Computed values

Compound & Symmetry & Case & Method & Result & measured \\
\hline
corundum-type gallium oxide & - & - & DFT-r2SCAN & density 6.46 g/cm³; energy above competing phases 18 meV/atom; cohesive energy 4.91 eV/atom & density 6.44 g/cm³ (alpha); Ga2O3 (C2/m): cohesive energy 4.94 eV per atom (heats of formation) \\
LiAg₂BiNiO₅ & C2/m, No. 12 & - & r2SCAN+U & largest atomic moment 1.69 μB; magnetisation 0.00 T; lead of parallel spins over the best other order -2 meV per magnetic atom & - \\
Rb₂NaYBr₆ & Fm3̄m, No. 225 & - & r2SCAN+rVV10 & density 3.67 g/cm³; energy above competing phases 25 meV/atom; cohesive energy 3.64 eV/atom & - \\
IrTe₂I & Pca2₁, No. 29 & - & r2SCAN+rVV10 & formation energy -0.3 eV/atom & - \\
CdZn₇ & P6̄m2, No. 187 & - & DFT-r2SCAN & density 7.47 g/cm³; energy above competing phases 50 meV/atom; cohesive energy 1.37 eV/atom; states at Fermi level 0.19 per eV per atom & - \\
cobalt(II) sulfide (CoS) & F4̄3m, No. 216 & transition: Néel & r2SCAN fit to orders, Monte Carlo & Néel temperature by the fit to orders 285 K & CoS (P63/mmc): Néel temperature 358 K \\
Na₅Sn₂ & R3̄m, No. 166 & - & DFT-r2SCAN & magnetic moment 0.0 μB/atom & - \\
CaCdO2 & R-3m & - & DFT-r2SCAN & electronic permittivity by r2SCAN 4.25 & - \\
Cs₂CdSe₂ & Ibam, No. 72 & - & r2SCAN with spin-orbit coupling & spin splitting at the valence edge in r2SCAN 0.000 meV; Rashba coefficient of the valence edge in r2SCAN 0.00 eV Å; spin splitting at the conduction edge in r2SCAN 0.000 meV; Rashba coefficient of the conduction edge in r2SCAN 0.00 eV Å; valley splitting of the valence edge in r2SCAN 0.000 meV & - \\
manganese dioxide (MnO₂) & C2/m, No. 12 & - & r2SCAN+U & volume 10 Å³/atom & MnO2 (P42/mnm): volume 9.21 Å³/atom (diffraction) \\
Ca₇Se₆Cl₂ & P4/mmm, No. 123 & - & r2SCAN+rVV10 & formation energy -2.4 eV/atom & - \\
TlLuSe₂ & R3̄m, No. 166 & compare: mixture & RPBE against the same mixture & energy in RPBE above the mixture of its competing phases -43 meV per atom & - \\
BeIn₂S₄ & Pc, No. 7 & no spin & DFT-r2SCAN & formation energy -0.9 eV/atom & - \\
PbBeF4 & P21 & - & HSE06+D3 & magnetic moment 0.0 μB/atom & - \\
KCaCl3 & Pnma & - & DFT-r2SCAN & density 2.16 g/cm³; energy above competing phases -32 meV/atom; cohesive energy 3.94 eV/atom & density 2.16 g/cm³ (chlorocalcite (orthorhombic)) \\
KZn₂PS & I4mm, No. 107 & - & DFT-r2SCAN & formation energy -0.8 eV/atom & - \\
CePt2Si & Cmcm & - & DFT-r2SCAN & magnetic moment 0.0 μB/atom & - \\
MnNbSbO6 & P-421m & - & r2SCAN+U & lesser of the donor's d share of the valence edge and the acceptor's d share of the conduction edge 22 % & - \\
KAg3F4 & Pm-3m & - & DFT-r2SCAN & magnetic moment 0.0 μB/atom & - \\
B2 lead telluride & - & - & DFT-HSE06 & theoretical band gap 0.0 eV & PbTe (phase not stated): band gap 0.3 eV (298 K, from conductivity slope or optical absorption edge, not stated which) \\
MnCo3B2 & Fmm2 & - & DFT-r2SCAN & formation energy -0.3 eV/atom & - \\
Cs₂TlGdTe₄ & I4̄2m, No. 121 & - & r2SCAN+rVV10 & density 5.90 g/cm³; energy above competing phases 100 meV/atom; cohesive energy 3.35 eV/atom & - \\
RbNaAu₂O₄ & Cmmm, No. 65 & - & r2SCAN+rVV10 & volume 17 Å³/atom & - \\
Ba₂FeSbO₆ & Cmmm, No. 65 & - & r2SCAN+U & volume 13 Å³/atom & - \\
niobium monoxide (NbO) & P6̄2m, No. 189 & - & DFT-PBE & shear modulus 55.9 GPa; Young's modulus 155 GPa & - \\
ThCr2Si2-type CeNi₂As₂ & - & - & DFT-r2SCAN & formation energy -0.9 eV/atom & - \\
K2BiF5 & Pnma & - & r2SCAN+rVV10 & formation energy -2.9 eV/atom & - \\
Ba₂Mg₄Cd₁₃ & R3m, No. 160 & - & DFT-r2SCAN & formation energy -0.2 eV/atom & - \\
Zr13Co8Au6Sn13 & R3 & - & DFT-r2SCAN & largest atomic moment 1.63 μB; magnetisation 0.00 T; lead of parallel spins over the best other order -9 meV per magnetic atom & - \\
Pd2IBr3 & C2 & - & HSE06+D3 & theoretical band gap 1.7 eV & - \\
LaAsO4 & I41/amd & - & DFT-r2SCAN & density 5.13 g/cm³; cohesive energy 5.62 eV/atom & - \\
CoPd & R3̄m, No. 166 & - & DFT-r2SCAN & theoretical band gap 0.0 eV & Pd0.5Co0.5 (alloy): band gap 0 eV (metallic, no gap) \\